Calculated properties

1. Hf<sub>3</sub>N<sub>4</sub> (R-3m, #166): DFT-LDA cell volume per atom 11.4 A^3/atom [expt.: Hf3N4 (I-43d): volume = 10.75 Å³/atom (diffraction)]
2. RbMgBi (P4/nmm), -2.25% biaxial strain in the (110) plane, other dimensions held: TPSS E<sub>strain</sub> 5.377 meV/atom, average in-plane stress (tensile positive) -1.105 GPa
3. InBF<sub>4</sub> (I-42m, #121): PET-MAD-S 1.6 (machine-learned potential) cell volume per atom 17.3 A^3/atom [expt.: InBF4 (Pnma): volume = 16.09 Å³/atom (diffraction)]
4. ordered Al<sub>0.5</sub>In<sub>0.5</sub>N (P-4m2, #115), +3% uniaxial strain along [100], other dimensions held: r2SCANh theoretical band-gap energy 1.95 eV [expt.: Al0.5In0.5N (alloy, wurtzite, P63mc): optical gap = 2.56 eV (film, sputtered on sapphire, degenerate n-type 10^20-10^21 cm-3, Burstein-Moss shifted)]
5. Mg2Zn2S3Se (P3m1), on the lattice of Cd2Zn2S3Se: HSE12 theoretical lowest direct band-gap energy E<sub>dir</sub> 3.311 eV
6. RuCuGaAl (F-43m): HSE03 theoretical band-gap energy 0.00 eV
7. MgZn<sub>5</sub>S<sub>5</sub>Se (Cm, #8): r2SCAN meta-GGA electron effective mass m* 0.19 mₑ
8. Ti2NiPtGe2 (P-4m2): DFT-LDA cell volume per atom 15.5 A^3/atom
9. Ge<sub>2</sub>Sn<sub>4</sub>Se<sub>5</sub>Te (P3m1, #156): MACE-MPA-0 (machine-learned potential) shear modulus (VRH average) 10.90 GPa, Young's modulus (Voigt–Reuss–Hill average) 28.01 GPa, elastic stiffness c11 61.10 GPa, elastic stiffness c12 20.36 GPa, elastic stiffness c13 18.98 GPa, elastic stiffness c33 15.65 GPa
10. IrRh<sub>2</sub>Al<sub>3</sub> (P4/mmm, #123): r2SCAN meta-GGA (remark: without LO-TO splitting) highest-frequency Γ mode without LO–TO splitting 418 cm-1
11. Ti2NbV3N6 (R3): DFT (PBEsol) incompressibility 318 GPa
12. Ca3Cd2Al (P4/mmm): HSE06 hybrid DFT DOS near E<sub>F</sub> (about ±0.2 eV) 0.477 states/eV per atom